{"compound": "In2Ba2O5", "space_group": "C2/m", "method": "r²SCAN", "calculated band gap [eV]": 2.32, "lab value": "In2Ba2O5 (Ima2): optical gap 2.94 eV (at an unstated temperature, by diffuse reflectance spectroscopy, on a polycrystal)"}
{"compound": "CuCo2Nb3", "space_group": "P-3m1", "method": "r2SCAN+rVV10", "density of states within about 0.2 eV of the Fermi level [states/eV per atom]": 0.805}
{"compound": "Ta2Nb2CN", "space_group": "P3m1", "system": "-2% biaxial strain in the (11-20) plane", "method": "r²SCAN", "density of states within about 0.2 eV of the Fermi level [states/eV per atom]": 0.358, "energy relative to the unstrained cell [meV/atom]": 18.25, "mean in-plane stress, positive in tension [GPa]": -11.13}
{"compound": "BaIrNiAu", "space_group": "R3m", "system": "on the lattice of BaIrNiCu", "method": "r²SCAN", "resistivity times mean free path, ρλ (in the basal plane) [10⁻¹⁶ Ω m²]": 17.36, "resistivity times mean free path, ρλ (along c) [10⁻¹⁶ Ω m²]": 68.50}